When lithium hexaboride (LiB6) (Cmmm, No. 65) is calculated with GGA-PBE, the net spin moment is 0.00 Bohr magnetons per atom.
When Ac2TlRbTe4 (R-3m, No. 166) is calculated with HSE06, the theoretical band gap is 2.13 eV.
When CsFr2Te2 (R-3m, No. 166) is calculated with HSE06, the theoretical band gap is 1.81 eV.
When hieratite (KSF) is calculated with GW (G0W0@r²SCAN), the theoretical band gap is 13.16 eV. Measurements on K2SiF6 (Fm-3m) find an optical gap of 9.6 eV (powder, 7.3 K, exciton peak in synchrotron VUV luminescence excitation spectrum).
We ran r²SCAN on V2O(PO4) (I41/amd) and found that its current spin polarization along the optimal direction is 0.0 %, its maximum altermagnetic spin splitting is 0.00 eV, its mean altermagnetic spin-splitting energy ⟨ΔE⟩ is 0.000 eV and its energy of the lowest non-altermagnetic order relative to the lowest altermagnetic order is -8.1 meV per magnetic atom.
When Ir5WP (P4/mmm, No. 123) is calculated with r²SCAN, the mean atomic volume is 14.4 Å³ per atom.
We ran r²SCAN+U on CrRa2F6 (I4/mmm, No. 139) and found that its crystal density is 6.94 g/cm³.
We ran r²SCAN on Pb3RbO6 (Cm, No. 8) (NM calculation) and found that its heat of formation is -1.08 eV per atom.